[LDA] CaIn (Pm-3m): density of states N(E) averaged over approximately EF ± 0.2 eV = 0.469 states/eV per atom, ⟨vF⟩ = 8.791 10⁵ m/s
[LDA] Ti₂HfMoC₄ (C2/m, monoclinic), +1.2% strain applied along the [010] axis: density of states N(E) averaged over approximately EF ± 0.2 eV = 0.334 states/eV per atom, ΔE vs. the undeformed cell = 2.222 meV per atom, uniaxial stress (tension positive) = 5.788 GPa
[MS2] Ti₂VCN₂ (P3̄m1, trigonal) (remark: doubtful): density of states N(E) averaged over approximately EF ± 0.2 eV = 0.435 states/eV per atom
[PBE] PbSiGe₂ (P4̄m2, tetragonal), in the SnSiGe₂ lattice (remark: doubtful): density of states N(E) averaged over approximately EF ± 0.2 eV = 0.070 states/eV per atom
[BLYP] Sc2V2PtCu (P4/mmm): density of states N(E) averaged over approximately EF ± 0.2 eV = 0.947 states/eV per atom
[LDA] kappa-carbide Fe₃AlC: density of states N(E) averaged over approximately EF ± 0.2 eV = 0.892 states/eV per atom, spin polarisation near the Fermi level = -63.87 %, largest local magnetic moment (spin contribution) = 1.124 μ_B
[PBE] Pb₂ZrNbO₆ (Fm3̄m, cubic), (001)-plane biaxial strain: +2.4%: density of states N(E) averaged over approximately EF ± 0.2 eV = 0.371 states/eV per atom
[r²SCAN] TaNbC2 (P4/mmm): density of states N(E) averaged over approximately EF ± 0.2 eV = 0.321 states/eV per atom, ⟨vF⟩ = 8.946 10⁵ m/s
[rSCAN] MgCuBiBr (P4/mmm, tetragonal): density of states N(E) averaged over approximately EF ± 0.2 eV = 0.536 states/eV per atom, ⟨vF⟩ = 4.966 10⁵ m/s
[PBE] MnFePt₂ (I4̄m2, tetragonal): density of states N(E) averaged over approximately EF ± 0.2 eV = 0.689 states/eV per atom, ⟨vF⟩ = 3.261 10⁵ m/s, spin polarisation near the Fermi level = 54.26 %, largest local magnetic moment (spin contribution) = 3.524 μ_B
[LDA] KCrF₃ (potassium trifluorochromate(II)) (Pm3̄m, cubic), P = 8 GPa: density of states N(E) averaged over approximately EF ± 0.2 eV = 0.165 states/eV per atom, spin polarisation near the Fermi level = 99.99 %, largest local magnetic moment (spin contribution) = 3.705 μ_B; vs experiment: KCrF3 (monoclinic perovskite (I112/m), C2/m) at ambient pressure: ordered moment = 3.34 μB (for Cr, 10 K, neutron powder diffraction)
[r²SCAN] Mn₃Co (P4/mmm, tetragonal): density of states N(E) averaged over approximately EF ± 0.2 eV = 1.069 states/eV per atom, ⟨vF⟩ = 2.795 10⁵ m/s, spin polarisation near the Fermi level = 14.84 %, largest local magnetic moment (spin contribution) = 3.405 μ_B
[LAK] Fe₄PtNi₅ (P2/m, monoclinic): density of states N(E) averaged over approximately EF ± 0.2 eV = 0.547 states/eV per atom, spin polarisation near the Fermi level = -53.64 %, largest local magnetic moment (spin contribution) = 3.089 μ_B
[PBEsol] NdLaTe₆, isolated sheet (remark: doubtful): density of states N(E) averaged over approximately EF ± 0.2 eV = 0.565 states/eV per atom, spin polarisation near the Fermi level = 61.97 %
[r²SCAN] Ti₂MoRu (P2/m, monoclinic): density of states N(E) averaged over approximately EF ± 0.2 eV = 1.045 states/eV per atom, ⟨vF⟩ = 3.705 10⁵ m/s
[PBE] NbTi (Pm3̄m, cubic): density of states N(E) averaged over approximately EF ± 0.2 eV = 2.041 states/eV per atom, ⟨vF⟩ = 3.759 10⁵ m/s
[MS2] NaIn (Pmmn, orthorhombic): density of states N(E) averaged over approximately EF ± 0.2 eV = 0.360 states/eV per atom
[LDA] ordered FeS₀.₂₅Te₀.₇₅ (I4mm, tetragonal), P = 12 GPa: density of states N(E) averaged over approximately EF ± 0.2 eV = 0.909 states/eV per atom, spin polarisation near the Fermi level = -25.48 %, largest local magnetic moment (spin contribution) = 1.663 μ_B
[PBE] hcp elemental ruthenium, -2.4% (101̄0) biaxial strain, out-of-plane dimension fixed: density of states N(E) averaged over approximately EF ± 0.2 eV = 0.757 states/eV per atom, ⟨vF⟩ = 7.084 10⁵ m/s, ΔE vs. the undeformed cell = 41.76 meV per atom, mean in-plane normal stress in the tension-positive convention = -21.38 GPa
[PBE] MnNbC2 (Amm2): density of states N(E) averaged over approximately EF ± 0.2 eV = 0.510 states/eV per atom, ⟨vF⟩ = 3.626 10⁵ m/s, spin polarisation near the Fermi level = -32.11 %, largest local magnetic moment (spin contribution) = 0.962 μ_B
[PBE] InAuSb₂ (R3m, rhombohedral): density of states N(E) averaged over approximately EF ± 0.2 eV = 0.661 states/eV per atom, ⟨vF⟩ = 5.707 10⁵ m/s
[PBEsol] SnSi₂ (P6/mmm, hexagonal): density of states N(E) averaged over approximately EF ± 0.2 eV = 0.554 states/eV per atom, ⟨vF⟩ = 11.08 10⁵ m/s
[PBEsol] Fe7Co (P2/m), -3% uniaxial strain along [010], other dimensions held: density of states N(E) averaged over approximately EF ± 0.2 eV = 0.939 states/eV per atom, spin polarisation near the Fermi level = 20.51 %, largest local magnetic moment (spin contribution) = 2.309 μ_B, uniaxial stress (tension positive) = -11.36 GPa
[LDA] NbWC₂ (Pmmm, orthorhombic), P = 3 GPa: density of states N(E) averaged over approximately EF ± 0.2 eV = 0.493 states/eV per atom, ⟨vF⟩ = 5.728 10⁵ m/s